Volume: theory against experiment

Y6WO12 (R-3). Calculations give 13.43 Å³/atom with HSE06, 13.34 Å³/atom with HISS, 13.27 Å³/atom with PBEsol, 13.5 Å³/atom with r2SCAN and 13.7 Å³/atom with PBE. Measurements give 13.45 Å³/atom (diffraction) and 13.48 Å³/atom (diffraction).

Cs2UO2Cl4 (C2/m). Calculations give 29.72 Å³/atom with r2SCAN, 28.64 Å³/atom with PBEsol, 29.63 Å³/atom with r²SCAN+SOC, 29.5 Å³/atom with SevenNet-0+D3(BJ) (machine-learned potential) and 28.32 Å³/atom with r²SCAN+rVV10. Experiment gives 29.24 Å³/atom (diffraction) and 28.39 Å³/atom (20 K, diffraction).

NdVO3 (Pm-3m). Calculations give 11.01 Å³/atom with PBEsol, 12.22 Å³/atom with MACE-MPA-0 (machine-learned potential) and 12.13 Å³/atom with SevenNet-l3i5 (machine-learned potential). In the lab it is 11.77 Å³/atom (diffraction).

otavite (CdCO3) (R-3c). Calculations give 12.06 Å³/atom with PBE, 11.62 Å³/atom with HSE06, 10.95 Å³/atom with LDA, 11.49 Å³/atom with PBEsol and 11.6 Å³/atom with PBE0. In the lab it is 11.39 Å³/atom (diffraction).